Computed values

compound	space group	case	observed	functional	remark	result
CrFeCo2	Ama2	-	-	r²SCAN	-	cell volume per atom 11.5 Å³/atom
Sr2HfZrO6	P21/c	neutral O vacancy	-	HSE	-	net moment change per monovacancy (ΔM_vac) 0.00 μB
Mg16BiSi7O31F	#8	-	-	r2SCAN0	-	formation energy per atom -2.95 eV per atom
Cs4Cd6S9	P-1	neutral Cd vacancy, Cd-rich	-	r²SCAN	-	E_f 2.14 eV
InZn4Mg11S16	#139	-	-	r²SCAN	-	K0 83 GPa
Cd5Be2O7	Cc	-	-	r²SCAN	-	mass density 6.48 g cm⁻³; E_hull (compound itself excluded from the hull) 109 meV/atom; E_coh 3.98 eV per atom
CsBa3CN5F4	#18	-	-	HSE	-	calculated VBM–CBM gap 4.19 eV
(311)-oriented zinc-blende BP surface	-	-	-	r2SCAN+rVV10	may be polar	surface formation energy 2.42 J/m2
LiKO	#12	-	-	HSE	-	formation energy per atom -1.41 eV per atom
Ni15OsIr2Zn2	R-3m	-	-	r²SCAN	-	G 102 GPa; elastic modulus 266 GPa
BiFeO4	#13	-	-	r2SCAN+U	-	mass density 6.44 g cm⁻³
HfCo2Ge	#225	compare: mixture	-	PBEsol against the same mixture relaxed again	-	ΔE vs. competing-phase mixture (PBEsol) 74 meV/atom
Ga3Pt4Fe	#146	-	-	r²SCAN	-	cell volume per atom 14.8 Å³/atom
IrCu6O8	#71	-	-	r²SCAN	-	mass density 6.79 g cm⁻³; E_hull (compound itself excluded from the hull) 87 meV/atom; E_coh 4.27 eV per atom; DOS at the Fermi level 0.10 per eV per atom
MgAg2GeS4	#82	-	-	r2SCAN, without spin-orbit coupling, over all directions	-	me* 0.24 m_e
Ca15ZnO16	P42/nmc	-	-	r2SCAN0	-	net spin moment 0.00 μB per atom
Fe2MnGe3	#65	-	-	r²SCAN	-	net spin moment 0.00 μB per atom
BaLaH3O	P21/m	-	-	r2SCAN+rVV10	-	K0 49 GPa
Be2Y2CaP4ON10	#7	-	-	HSE	-	calculated VBM–CBM gap 4.37 eV
HgCuTi2	#99	-	-	r²SCAN	-	mass density 9.08 g cm⁻³; E_coh 3.54 eV per atom; DOS at the Fermi level 0.573 per eV per atom
A15 Mo3Si	-	elements: metals	-	r²SCAN	-	lowest formation energy of an AB + BA antisite defect pair 3.24 eV
Sc2SiO5	#14	-	-	r²SCAN	-	K0 125 GPa
Cu2B2O5	#2	-	-	r2SCAN+U+rVV10	-	calculated VBM–CBM gap 2.20 eV
Be3HgTe4	#215	-	-	r2SCANh	-	calculated min. direct gap 1.77 eV; mass density 6.02 g cm⁻³; E_hull (compound itself excluded from the hull) 60 meV/atom
LiGdAg2Ir2S6O24	#9	-	-	r²SCAN	the magnetic order is undecided	net spin moment 0.19 μB per atom
(11-22)-oriented AlB2-type TiB2 surface	#191	-	-	r²SCAN	-	surface formation energy 3.43 J/m2
CdHg5Nb3Ta18Ti3	#35	-	-	r²SCAN	-	mass density 14.35 g cm⁻³; E_hull (compound itself excluded from the hull) 54 meV/atom; E_coh 5.97 eV per atom; DOS at the Fermi level 1.00 per eV per atom
SiB3	#74	-	-	SCAN	-	formation energy per atom -0.04 eV per atom
N-Nb2O5	-	-	Nb2O5 (C2/c): volume = 11.91 Å³/atom (diffraction)	r²SCAN	-	cell volume per atom 14.2 Å³/atom
A15 Nb3Te	-	-	-	r²SCAN	-	net spin moment 0.00 μB per atom
V2InSr2TlO10	#2	-	-	r²SCAN	-	K0 84 GPa
Zn2PtLi	#216	-	-	r2SCAN+rVV10	-	cell volume per atom 13.3 Å³/atom